crystal, symmetry, system, experimental value, theory, remark, result
MnZn3N, P4/mmm, -, -, HSE06, -, net magnetic moment 0.77 μB/atom
NbTiC, P4/nmm, -, -, PET-MAD-S 1.6 (machine-learned potential), -, volume 13.4 Å³/atom
Sc₄Au₃Al, R3̄m, under 3 GPa pressure, -, vdW-DF3-opt2, -, volume 18.7 Å³/atom
Fe₈Co₂InSn, I4/mmm, -, -, PET-OMat-S (machine-learned potential), -, formation energy 0.10 eV/atom
GaAl₇N₈, Cmmm, biaxially strained by +1% in the (001) plane, -, r2SCAN, -, lowest optical phonon at the zone centre (negative if imaginary) 180.9 cm⁻¹; mean lattice thermal conductivity at 300 K 28.17 W/(m K); mean lattice thermal conductivity at 300 K with a single isotope of each element 28.30 W/(m K)
Mg2PtAg, P4/mmm, -, -, r2SCAN, -, phonon-limited resistivity at 300 K 5.9 μΩ cm
chalcopyrite AgInSe₂, -, -, volume = 27.00 Å³/atom (diffraction), HISS+SOC, -, volume 27.8 Å³/atom
AgTaWMo, Cmm2, -, -, PET-OMat-S (machine-learned potential), -, shear modulus (Hill average) 43.05 GPa; Young's modulus (Hill average) 120.0 GPa; Poisson's ratio (Hill average) 0.394; longitudinal speed of sound in a polycrystal 4.195 km/s; transverse speed of sound in a polycrystal 1.753 km/s; elastic Debye temperature 230.3 K
SrBaNH, R3m, -, -, HSE06, -, calculated smallest direct gap 2.724 eV
Pt₂Si, I4/mmm, biaxially strained by +1.2% in the (100) plane, -, PBEsol, -, calculated band gap 0.00 eV
Cd2Zn3S3Se2, Imm2, +3% biaxial strain in the (010) plane, -, PBEsol, -, volume 23.4 Å³/atom
LiTaN₂, I4̄2d, -, -, PET-MAD-S 1.6 (machine-learned potential), without LO-TO splitting, highest zone-center phonon frequency 883 cm-1
Pd₃Al₂, I4/mmm, -, -, r2SCAN, -, "density of states within about 0.2 eV of the Fermi level 0.302 states/eV per atom; Drude plasma energy (mean over directions) 7.086 eV; Drude plasma energy (in the basal plane) 7.683 eV; Drude plasma energy (along c) 5.709 eV; resistivity times mean free path, ρλ (mean over directions) 9.606 10⁻¹⁶ Ω m²; resistivity times mean free path, ρλ (in the basal plane) 8.016 10⁻¹⁶ Ω m²"
W₄Ru, I4/mmm, -, -, BEEF-vdW, -, formation energy 0.16 eV/atom
ZnN₆, C2, biaxially strained by -0.8% in the (001) plane, -, PBEsol, -, lowest optical phonon at the zone centre (negative if imaginary) 50.68 cm⁻¹; mean electronic relative permittivity 3.100; long-wavelength refractive index (mean over directions) 1.761
PbMg₃Se₂Te₂, Amm2, -, -, PET-MAD-S 1.6 (machine-learned potential), -, shear modulus (Hill average) 14.97 GPa; Young's modulus (Hill average) 39.37 GPa; Poisson's ratio (Hill average) 0.315; longitudinal speed of sound in a polycrystal 3.476 km/s; transverse speed of sound in a polycrystal 1.807 km/s; elastic Debye temperature 190.8 K
LaOsSi₃, I4mm, biaxially strained by -2% in the (001) plane, -, PBEsol, -, "density of states within about 0.2 eV of the Fermi level 0.371 states/eV per atom; energy relative to the unstrained cell 10.02 meV/atom; mean in-plane stress, positive in tension -4.687 GPa"
Mo₂N, Pnnm, -, Mo2N (phase not stated): density = 9.46 g/cm³, r2SCAN, -, density 9.395 g/cm³; mean distance to the nearest neighbour 2.024 Å; lattice constant a 4.836 Å; lattice constant b 5.184 Å; lattice constant c 2.904 Å; mean distance from the Mo site to its 3 nearest neighbours 2.103 Å
VO, P4/nmm, sheared by +0.75% between the [100] and [001] axes, -, HSE06, doubtful: the cell may not be fully relaxed, density of states within about 0.2 eV of the Fermi level 0.472 states/eV per atom; mean Fermi velocity 5.002 10⁵ m/s; energy relative to the unstrained cell -0.295 meV/atom; shear stress -1.013 GPa
w-BN, P6₃mc, +2.4% strain applied along the [11̄00] axis, "unstrained BN (hexagonal, P63/mmc): band gap = 5.97 eV (bulk)", TPSS, -, calculated band gap 5.29 eV
Cd₃S₂Te, R3m, -, -, vdW-DF3-opt1, -, volume 28.1 Å³/atom
SrMg₄S₅, C2/m, -, -, r2SCAN, -, volume 19.6 Å³/atom
β-TeO₃, -, biaxially strained by -4.5% in the (112̄0) plane, unstrained TeO3 (R-3c): volume = 11.27 Å³/atom (diffraction), PBEsol, -, volume 10.8 Å³/atom
InGeTe₂, R3̄m, -, -, HSE06, without LO-TO splitting, highest zone-center phonon frequency 150 cm-1